Within GGA-PBEsol, monoclinic MnPt3Ni2 in P2/m is found to have an atomic volume of 13.1 A^3/atom.
trigonal ordered Hg0.5Zn0.5Se in P3m1 (at 1.5 GPa) was studied in r²SCAN, where its atomic volume equals 25.4 A^3/atom.
orthorhombic Zn3PAs in Cmme was studied in MACE-MPA-0 (machine-learned potential), where its bulk modulus equals 70 GPa.
tetragonal NaBa2Ta3O10 in P4/mmm was studied in BLYP, where its calculated direct band gap equals 2.445 eV.
Within PBE+D3, BiSb3Se3Te3 in R3m (remark: doubtful: the gap is so narrow that the bands may be inverted) is found to have a directionally averaged hole effective mass (harmonic mean) of 0.103 m₀.
orthorhombic ordered Mg0.4Zn0.6O in Imm2 (biaxially strained by +1% in the (010) plane) was studied in rigid-ion Morse (force field), where its strain energy equals 1.550 meV/atom and its average of the two in-plane principal stresses (tension taken as positive) equals 2.113 GPa.
Within SevenNet-0 (machine-learned potential), TiTaCSi in R3m is found to have a bulk modulus of 184 GPa.
orthorhombic PdAu7 in Cmmm was studied in GGA-PBE, where its electronic density of states near the Fermi level (within about 0.2 eV) equals 0.323 states/eV per atom.
orthorhombic ScPb2NbO6 in Pmm2 (biaxially strained by -3% in the (010) plane) was studied in MACE-MPA-0 (machine-learned potential), where its atomic volume equals 13.9 A^3/atom.
In3Ga4AlSe8 in P3m1 (+2% uniaxial strain along [1-100]) was studied in PBE+D3(BJ), where its cell length a equals 3.912 Å, its unit cell dimension c equals 32.34 Å, its crystal density equals 5.029 g/cm^3, its average nearest-neighbor distance equals 2.541 Å, its shortest bond length from Al to its first coordination sphere equals 2.487 Å and its first-shell Al bond distance (max.) equals 2.503 Å.
Within GGA-PBEsol, orthorhombic GaAl2N3 in Immm (+1.6% strain along the [100] axis, no transverse cell relaxation) is found to have a lowest optical-branch frequency at the BZ center (negative for an imaginary mode) of 181.0 cm-1, an orientationally averaged electronic relative permittivity εr,∞ of 6.028 and a direction-averaged n(0) of 2.455. Measurements on GaAl2N3 (alloy, P63mc) find a refractive index of 2.176 (film, in the basal plane, prism coupling at 632.8 nm).
monoclinic ordered GeSe0.25Te0.75 in C2/m was studied in PET-MAD-S 1.6 (machine-learned potential), where its atomic volume equals 25.6 A^3/atom.
monoclinic CaCdSi2O6 in C2/c (with the lattice vectors of CaZnSi2O6) was studied in GGA-PBEsol (remark: without LO-TO splitting), where its ω_max(Γ) equals 1096 cm-1.
orthorhombic CrFePtPd in Pmm2 (under +2.25% shear between [001] and [010]) was studied in vdW-DF-cx, where its net spin moment equals 0.00 μ_B/atom.
hexagonal BaAlBO3F2 in P-62c ([0001] axis strained uniaxially by -0.75%) was studied in WC (remark: doubtful), where its directionally averaged hole effective mass (harmonic mean) equals 4.187 m₀.
rhombohedral YFe3 in R-3m (biaxially strained by -2.4% in the (0001) plane) was studied in r²SCAN, where its electronic density of states near the Fermi level (within about 0.4 eV) equals 0.772 states/eV per atom, its spin polarization near EF equals -58.48 %, its maximum atom-resolved spin moment equals 2.605 Bohr magnetons, its strain energy equals 13.28 meV/atom and its average of the two in-plane principal stresses (tension taken as positive) equals -5.032 GPa. When unstrained YFe3 (R-3m) is measured, the ordered moment is 1.77 μB (polycrystal, for Fe, 2 K, mean over Fe sites).
rhombohedral zinc silicon nitride in R3m was studied in GGA-PBE (remark: without LO-TO splitting), where its ω_max(Γ) equals 985 cm-1.
orthorhombic Ga3Al2As2Sb3 in Imm2 (under +3.6% shear between [001] and [010]) was studied in GGA-PBEsol, where its calculated direct band gap equals 0.291 eV.
trigonal Y3GaN4 in P3m1 (at 4 GPa) was studied in PET-OMat-S (machine-learned potential), where its atomic volume equals 15.8 A^3/atom.
Within GFN1-xTB (tight binding), hexagonal NbW3Se8 in P-6m2 ((0001) in-plane biaxial strain of +3%, no out-of-plane cell relaxation) is found to have an electronic density of states near the Fermi level (within about 0.4 eV) of 0.292 states/eV per atom, a strain energy of 18.31 meV/atom and an average of the two in-plane principal stresses (tension taken as positive) of 4.957 GPa.
monoclinic WHfS2Se2 in Pm (with the lattice vectors of WMoS2Se2) was studied in r²SCAN+rVV10, where its electronic density of states near the Fermi level (within about 0.4 eV) equals 0.458 states/eV per atom.
Within HSE06@PBE, NaNO2 in Imm2 (+1.6% uniaxial strain along [001]) is found to have a calculated electronic band gap of 4.38 eV. Measurements on unstrained NaNO2 (Imm2) find an optical gap of 3.22 eV (77 K, optical absorption onset).
tetragonal ordered Ga0.5In0.5N in P-4m2 (at 1.5 GPa) was studied in GGA-PBEsol (remark: without LO-TO splitting), where its ω_max(Γ) equals 621 cm-1.
Within GGA-PBEsol, monoclinic ordered In0.75Al0.25N in Pm (biaxially strained by +1.5% in the (100) plane) is found to have an electron band mass of 0.06 m₀.